DFT results

Crystal  Space group  System  Functional  Remark  Result  lab value
monoclinic Tl$_4$Sc$_2$InLuSe$_8$  No. 12  at a pressure of 1 GPa  r2SCAN  -  lattice constant a 13.84 Å; lattice constant b 7.981 Å; lattice constant c 8.959 Å; density 7.165 g/cm³; mean distance to the nearest neighbour 2.876 Å; shortest distance from Se to its first shell of neighbours 2.736 Å  -
27R-SiC  -  -  r2SCAN  -  lattice constant a 3.077 Å; lattice constant c 67.98 Å; density 3.225 g/cm³; mean distance to the nearest neighbour 1.884 Å  a = 3.08, c = 68 Å (27R), density 3.21 g/cm³ (27R)
triclinic C$_6$H$_6$In$_2$F$_2$Se$_4$  No. 2  at a pressure of 1 GPa  HSE06+D3  -  lattice constant a 6.400 Å; lattice constant b 6.507 Å; lattice constant c 8.493 Å; density 3.450 g/cm³; mean distance to the nearest neighbour 1.431 Å  -
orthorhombic Ti$_5$Ge  No. 65  -  r2SCAN  -  lattice constant a 3.946 Å; lattice constant b 13.03 Å; lattice constant c 3.848 Å; density 5.238 g/cm³; mean distance to the nearest neighbour 2.757 Å  -
Ba3SrFe2Se9  P3m1  at 3 GPa  r2SCAN  not the ground state  lattice constant a 6.716 Å; lattice constant c 10.60 Å; density 5.303 g/cm³; mean distance to the nearest neighbour 2.640 Å; shortest distance from Ba to its first shell of neighbours 3.284 Å; longest distance from Ba to its first shell of neighbours 3.634 Å  -
rhombohedral Zn$_4$CdSe$_4$Te  No. 160  -  r2SCAN  -  lattice constant a 4.113 Å; lattice constant c 51.13 Å; density 5.435 g/cm³; mean distance to the nearest neighbour 2.496 Å  -
Bi-IV  Cmce  -0.75% biaxial strain in the (010) plane  PBEsol  -  lattice constant a 11.25 Å; lattice constant b 6.715 Å; lattice constant c 6.488 Å; density 11.33 g/cm³; mean distance to the nearest neighbour 3.291 Å; shortest distance from Bi to its first shell of neighbours 3.253 Å  Bi (Cmce): a = 4.53, c = 4.87 Å (film, 1 layer, 295 K, STM, on the paper's own axes); unstrained Bi (A7, R-3m): density 9.8 g/cm³ (293 K)
orthorhombic Hg$_6$Mg$_2$Sr  No. 71  biaxially strained by +2.4% in the (001) plane  r2SCAN  -  lattice constant a 3.966 Å; lattice constant b 8.516 Å; lattice constant c 13.67 Å; density 9.640 g/cm³; mean distance to the nearest neighbour 2.936 Å; shortest distance from Hg to its first shell of neighbours 2.851 Å  -
triclinic C$_4$H$_6$O$_2$S$_2$  No. 2  at a pressure of 1.5 GPa  HSE06+D3  -  lattice constant a 5.072 Å; lattice constant b 5.516 Å; lattice constant c 10.40 Å; density 1.817 g/cm³; mean distance to the nearest neighbour 1.201 Å; shortest distance from O to its first shell of neighbours 1.014 Å  C4H6O2S2 (P-1): a = 5.291, b = 5.784, c = 10.625 Å (single crystal, 153 K, single-crystal X-ray diffraction, on the paper's own axes)
monoclinic Ti$_2$AsPSe$_8$  No. 12  -  r2SCAN+D3(BJ)  -  lattice constant a 12.06 Å; lattice constant b 6.949 Å; lattice constant c 8.711 Å; density 5.165 g/cm³; mean distance to the nearest neighbour 2.516 Å; β of the conventional cell 132.8 °  -
orthorhombic Ga$_3$Pt$_5$  No. 55  uniaxial [001] strain of -3%  r2SCAN  -  lattice constant a 5.600 Å; lattice constant b 11.09 Å; lattice constant c 3.827 Å; density 16.55 g/cm³; mean distance to the nearest neighbour 2.575 Å; shortest distance from Ga to its first shell of neighbours 2.551 Å  -
Sr6In2O  Fm-3m  -  r2SCAN  -  lattice constant a 10.68 Å; density 4.209 g/cm³; mean distance to the nearest neighbour 2.841 Å  -
MgCdZnHgTe4  Pmm2  -2% uniaxial strain along [010]  r2SCAN  -  lattice constant a 4.530 Å; lattice constant b 4.452 Å; lattice constant c 13.06 Å; density 5.754 g/cm³; mean distance to the nearest neighbour 2.754 Å; shortest distance from Te to its first shell of neighbours 2.676 Å  -
trigonal Pt$_4$VSi$_5$  No. 156  biaxially strained by +2.4% in the (0001) plane  r2SCAN  -  lattice constant a 4.027 Å; lattice constant c 11.85 Å; density 9.694 g/cm³; mean distance to the nearest neighbour 2.456 Å; shortest distance from Pt to its first shell of neighbours 2.393 Å; longest distance from Pt to its first shell of neighbours 2.865 Å  -
triclinic NiPdCaSrAs$_4$  No. 1  uniaxial [100] strain of -0.5%  r2SCAN  -  lattice constant a 6.262 Å; lattice constant b 6.313 Å; lattice constant c 8.563 Å; density 6.015 g/cm³; mean distance to the nearest neighbour 2.611 Å; shortest distance from Ca to its first shell of neighbours 3.123 Å  -
hexagonal Co$_{13}$Ti$_3$  No. 187  at a pressure of 16 GPa  r2SCAN  doubtful  lattice constant a 4.922 Å; lattice constant c 8.120 Å; density 8.866 g/cm³; mean distance to the nearest neighbour 2.399 Å; shortest distance from Ti to its first shell of neighbours 2.403 Å; longest distance from Ti to its first shell of neighbours 2.607 Å  -